DFT results

orthorhombic YWO4 (Cmmm, No. 65), (010) plane strained biaxially by -1.5% / r²SCAN / a: 6.705 Å / b-axis length: 7.009 Å / cell parameter along the c axis: 3.255 Å / ρ_calc: 7.310 g/cc / mean nearest-neighbour (NN) spacing: 1.987 Å / minimum distance from W to its nearest neighbors: 1.879 Å
tetragonal Sc4RuCo (I422, No. 97), at 2 GPa / r²SCAN / a: 6.270 Å / cell parameter along the c axis: 5.733 Å / ρ_calc: 5.007 g/cc / mean nearest-neighbour (NN) spacing: 2.715 Å / minimum distance from Sc to its nearest neighbors: 2.715 Å / longest Sc–X distance (X = first-shell neighbor): 2.715 Å
orthorhombic MgZn2SSe2 (Imm2, No. 44) / HSE / a: 4.013 Å / b-axis length: 4.031 Å / cell parameter along the c axis: 17.09 Å / ρ_calc: 4.146 g/cc / mean nearest-neighbour (NN) spacing: 2.438 Å
tetragonal Mn2IrCo2PdGa2 (P-4m2, No. 115) / r²SCAN / a: 4.209 Å / cell parameter along the c axis: 5.910 Å / ρ_calc: 10.56 g/cc / mean nearest-neighbour (NN) spacing: 2.566 Å / minimum distance from Ga to its nearest neighbors: 2.567 Å / longest Ga–X distance (X = first-shell neighbor): 2.576 Å
orthorhombic SnPb2TeO4Br2 (Amm2, No. 38), (100) plane strained biaxially by -1.2% / HSE / a: 5.572 Å / b-axis length: 5.605 Å / cell parameter along the c axis: 12.85 Å / ρ_calc: 7.320 g/cc / mean nearest-neighbour (NN) spacing: 2.370 Å / minimum distance from Te to its nearest neighbors: 1.992 Å
C8H4N2Se2 (P21/c) / HSE06+D3 / a: 4.170 Å / b-axis length: 15.81 Å / cell parameter along the c axis: 7.416 Å / ρ_calc: 2.307 g/cc / mean nearest-neighbour (NN) spacing: 1.280 Å / conventional unit-cell parameter β: 122.6 °
hexagonal-diamond Ge (P63/mmc), +1.5% biaxial strain in the (11-20) plane / r²SCAN / a: 4.036 Å / cell parameter along the c axis: 6.704 Å / ρ_calc: 5.155 g/cc / mean nearest-neighbour (NN) spacing: 2.466 Å / minimum distance from Ge to its nearest neighbors: 2.466 Å / longest Ge–X distance (X = first-shell neighbor): 2.499 Å; vs experiment: Ge (P63/mmc): a = 3.986, c = 6.577 Å (nanostructure, synchrotron X-ray diffraction); unstrained Ge (diamond, Fd-3m): density = 5.32 g/cm³ (298 K)
tetragonal Y2Co5P2 (P4/mmm, No. 123), (001) plane strained biaxially by +1.5% / GGA-PBEsol / a: 3.893 Å / cell parameter along the c axis: 8.165 Å / ρ_calc: 7.171 g/cc / mean nearest-neighbour (NN) spacing: 2.358 Å / minimum distance from P to its nearest neighbors: 2.144 Å / longest P–X distance (X = first-shell neighbor): 2.144 Å
rhombohedral Ge2S3H2 (R-3, No. 148), at 1.5 GPa / HSE06+D3 / a: 9.431 Å / cell parameter along the c axis: 21.03 Å / ρ_calc: 2.995 g/cc / mean nearest-neighbour (NN) spacing: 1.813 Å / minimum distance from H to its nearest neighbors: 1.510 Å / longest H–X distance (X = first-shell neighbor): 1.523 Å
trigonal Ti9Al3C2N (P-3m1, No. 164) / r²SCAN / a: 5.871 Å / cell parameter along the c axis: 7.192 Å / ρ_calc: 4.252 g/cc / mean nearest-neighbour (NN) spacing: 2.244 Å / minimum distance from N to its nearest neighbors: 2.065 Å / longest N–X distance (X = first-shell neighbor): 2.065 Å
trigonal MnN2Se2 (P-3m1, No. 164) / rev-vdW-DF2 / a: 3.421 Å / cell parameter along the c axis: 10.14 Å / ρ_calc: 3.892 g/cc / mean nearest-neighbour (NN) spacing: 1.917 Å
triclinic C12H14Cl2N2O8 (P-1, No. 2) / r2SCAN+D3(BJ) / a: 6.054 Å / b-axis length: 6.582 Å / cell parameter along the c axis: 9.719 Å / ρ_calc: 1.705 g/cc / mean nearest-neighbour (NN) spacing: 1.192 Å; vs experiment: a = 6.069, b = 6.726, c = 9.8 Å (single crystal, 120 K, single-crystal X-ray diffraction, on the paper's own axes)